Simulation summary

beta-brass (CuZn) [Pm-3m]
functional: PBE+D3
V/N: 12 Å3/atom
measured: volume = 12.77 Å³/atom (diffraction)